1. Ta2ScYO8 (space group P2, #3): LDA longitudinal wave velocity of the polycrystalline aggregate 4.439 km/s, S-wave velocity of the polycrystalline material 2.495 km/s, elastic Debye temperature θ_D 366.7 K
2. antiperovskite InLa3N: PBEsol N(E) within ~0.2 eV of E_F 0.521 states/eV per atom, polycrystalline shear modulus in the Voigt-Reuss-Hill approximation 45.29 GPa, aggregate Young's modulus Y (VRH) 112.3 GPa, elastic tensor component C11 142.4 GPa, elastic tensor component C12 36.83 GPa, elastic tensor component C44 40.88 GPa
3. MoSi2-type PdTi2, (001) in-plane biaxial strain of +0.75%: PBEsol (remark: without LO-TO splitting) highest phonon wavenumber at q = 0 (without LO–TO splitting) 314 cm⁻¹
4. NbTiC (space group P3m1, #156): PET-OMat-S (machine-learned potential) (remark: doubtful: the cell is unstable against strain in DFT) polycrystalline shear modulus in the Voigt-Reuss-Hill approximation 58.48 GPa, aggregate Young's modulus Y (VRH) 157.0 GPa, elastic tensor component C11 336.4 GPa, elastic tensor component C12 86.19 GPa, elastic tensor component C13 83.34 GPa, elastic tensor component C33 312.5 GPa
5. cubic barium difluoride (space group Fm-3m, #225): PBEsol calculated bandgap 6.83 eV [lab value: band gap = 10.59 eV]
6. BeLiSb (space group P4/nmm, #129): rSCAN volume per atom 18.2 Å^3/atom [lab value: BeLiSb (P63mc): volume = 16.78 Å³/atom (diffraction)]
7. LaIn3 (space group Pm-3m): r2SCAN (remark: doubtful) mean Fermi speed 7.315 10⁵ m/s
8. ordered AlAs0.5Sb0.5 (space group P-4m2, #115), (001) in-plane biaxial strain of +1%: PBEsol (remark: without LO-TO splitting) highest phonon wavenumber at q = 0 (without LO–TO splitting) 350 cm⁻¹
9. AgSb (space group P-6m2, #187): PET-MAD-S 1.6 (machine-learned potential) (remark: without LO-TO splitting) highest phonon wavenumber at q = 0 (without LO–TO splitting) 127 cm⁻¹
10. BaMg2Sb2 (space group P-3m1), at 4.5 GPa: PBEsol frequency of the lowest Γ-point optical mode (negative values denote imaginary frequencies) 77.51 cm⁻¹, average lattice thermal conductivity at 300 K 9.385 W/(m·K), phonon thermal conductivity perpendicular to the c-axis at 300 K 9.373 W/(m·K), c-axis κ_lat at 300 K 9.409 W/(m·K), isotropic average of the lattice thermal conductivity tensor at 300 K in the absence of isotopic disorder 9.577 W/(m·K)
11. InSn3 (space group I4/mmm): PBE+D3(BJ) ΔH_f 0.00 eV/atom
12. Mo2VB6 (space group R-3m, #166): revPBE (remark: doubtful: it includes the strain energy of another functional's geometry) ΔH_mix relative to VB2 (P6/mmm) and MoB2 (P6/mmm) 0.710 meV/atom
13. ceria (CeO2) (space group Fm-3m), +2.25% biaxial strain in the (001) plane: WC+SOC calculated bandgap 1.67 eV [lab value: unstrained CeO2 (Fm-3m): band gap = 3.2 eV (bulk)]
14. calcium acetylide (space group I4/mmm, #139), (100) in-plane biaxial strain of +1.6%: PBEsol strain energy per atom 3.881 meV/atom, average in-plane stress (tensile positive) 2.688 GPa
15. Sn2Co (space group I4/mcm): PBE N(E) within ~0.2 eV of E_F 0.539 states/eV per atom
16. calcium carbodiimide (space group R-3m, #166), +4.5% axial strain in the [0001] direction: HSE06@PBE calculated bandgap 4.92 eV
17. defect chalcopyrite mercury gallium sulfide (space group I-4, #82): LDA volume per atom 21.6 Å^3/atom [lab value: volume = 22.21 Å³/atom (diffraction)]
18. Nowotny–Juza lithium zinc arsenide: PBEsol (remark: without LO-TO splitting) highest phonon wavenumber at q = 0 (without LO–TO splitting) 339 cm⁻¹
19. SnCs2Br2Cl4 (space group I4/mmm, #139): r2SCAN density 3.781 g/cm^3, avg. NN distance r_NN 2.782 Å, lattice parameter a 7.604 Å, c lattice constant 10.42 Å, average Cl nearest-neighbor distance 2.463 Å, average Br nearest-neighbor distance 2.610 Å
20. AuGa2 (space group Fm-3m): PBEsol elastic tensor component C44 24.61 GPa, Poisson's ratio (Voigt–Reuss–Hill average) 0.404, longitudinal wave velocity of the polycrystalline aggregate 3.342 km/s, S-wave velocity of the polycrystalline material 1.341 km/s, elastic Debye temperature θ_D 170.2 K [lab value: Debye temperature = 140 K (from 197Au recoil-free fraction, Mössbauer recoil-free fraction)]
21. Cu3Pt (space group Pm-3m, #221), (111) in-plane biaxial strain of +1.5%: r2SCAN frequency of the lowest Γ-point optical mode (negative values denote imaginary frequencies) 128.8 cm⁻¹
22. Heusler LiPd2Ge (space group Fm-3m), -3% uniaxial strain along [001], other dimensions held: PBE+SOC N(E) within ~0.2 eV of E_F 0.427 states/eV per atom, mean Fermi speed 7.294 10⁵ m/s
23. TiTaC (space group P3m1, #156), at the lattice parameters of TaVC: r2SCAN N(E) within ~0.2 eV of E_F 0.771 states/eV per atom, mean Fermi speed 3.290 10⁵ m/s, direction-averaged Drude plasma frequency 4.763 eV, ħω_p,ab 4.799 eV, Drude plasma energy ħω_p along the c axis 4.691 eV, directionally averaged resistivity–mean free path product 8.077 10⁻¹⁶ Ω m²
24. ordered Na0.25Li1.75Se (space group P-43m, #215): LDA volume per atom 17.8 Å^3/atom